DFT results

1. lithium arsenide in Fm-3m: rev-vdW-DF2 cell volume per atom 14 Å3/atom [expt.: Li3As (P63/mmc): volume 16.27 Å³/atom (diffraction)]
2. argutite (germanium oxide): PBEsol cell volume per atom 9 Å3/atom [expt.: volume 9.21 Å³/atom (diffraction)]